First-principles data

| formula | space group | case | functional | remark | result | measured |
|---|---|---|---|---|---|---|
| tetragonal lanthanum dicarbide | I4/mmm, tetragonal | - | PBEsol+SOC | - | density of states within about 0.2 eV of the Fermi energy 0.323 states/eV per atom; Fermi velocity averaged over the Fermi surface 7.491 10⁵ m/s | - |
| purple gold (AuAl₂) | - | ε_biax = +2% in the (001) plane | DFT (r2SCAN) | - | resistivity–mean free path product in the basal plane 10.14 10⁻¹⁶ Ω m²; ρλ figure of merit for c-axis transport 10.92 10⁻¹⁶ Ω m²; strain energy 5.910 meV atom⁻¹; average in-plane stress (tensile positive) 2.662 GPa | - |
| tetragonal Si₂TiV | P4/mmm, tetragonal | - | DFT (LDA) | - | lowest optical-branch frequency at the BZ center (negative for an imaginary mode) 115.2 1/cm | - |
| α-beryllium sulfate | - | ε_biax = -1% in the (001) plane | DFT (PBEsol) | - | bulk modulus K 34 GPa | - |
| rocksalt tantalum carbide | - | at 16 GPa | DFT (r2SCAN) | without LO-TO splitting | maximum zone-center phonon frequency (no LO-TO splitting) 587 1/cm | - |
| tetragonal ordered Ga₀.₅Al₀.₅Sb | P4̄m2, tetragonal | at 6 GPa | DFT (PBEsol) | - | unit-cell edge length a 4.215 angstrom; lattice parameter c 5.947 angstrom; density ρ 5.346 g/cm3; mean NN distance 2.576 angstrom; shortest center-to-vertex distance in the Ga coordination polyhedron 2.573 angstrom; largest Ga–ligand distance in the first coordination shell 2.573 angstrom | - |
| trigonal AlBN₂ | P3m1, trigonal | - | DFT (PBEsol) | - | density ρ 3.327 g/cm3; mean NN distance 1.641 angstrom; unit-cell edge length a 2.851 angstrom; lattice parameter c 4.665 angstrom; mean distance between the boron site and the 4 closest atoms 1.676 angstrom | - |
| 2H-SnS2 | P-3m1 | at 0.5 GPa | hybrid DFT (HSE06) | - | calculated smallest direct gap 2.632 eV | SnS2 (CdI2 type, P-3m1) at ambient pressure: smallest direct gap 2.88 eV (single crystal, forbidden direct transitions, optical absorption) |
| trigonal GaHSiSr | P3m1, trigonal | ε_biax = -1% in the (0001) plane | PET-MAD-S 1.6 (machine-learned potential) | - | strain energy 1.748 meV atom⁻¹; average in-plane stress (tensile positive) -1.531 GPa | - |
| gallium phosphide | - | ε_biax = +1.2% in the (001) plane | DFT (PBEsol) | - | density ρ 4.109 g/cm3; mean NN distance 2.365 angstrom; shortest center-to-vertex distance in the Ga coordination polyhedron 2.365 angstrom; largest Ga–ligand distance in the first coordination shell 2.365 angstrom; (001) out-of-plane strain -1.169 % | unstrained GaP (cubic -43m, F-43m): density 4130 kg/m³ |
| tetragonal AsGa₃P₂ | I4̄m2, tetragonal | - | PET-OMat-S (machine-learned potential) | - | orientation-averaged phonon thermal conductivity at room temperature 32.97 W/(m·K); lattice contribution to the thermal conductivity normal to the c axis at room temperature 36.32 W/(m·K); orientation-averaged phonon thermal conductivity at room temperature for isotopically pure material 33.90 W/(m·K) | - |
| Cu3Au-type Pt₃Sn | - | at 3 GPa | PET-OMAD-S (machine-learned potential) | - | cell volume per atom 15.8 Å³/atom | Pt3Sn (Pm-3m) at ambient pressure: volume 16.00 Å³/atom (diffraction) |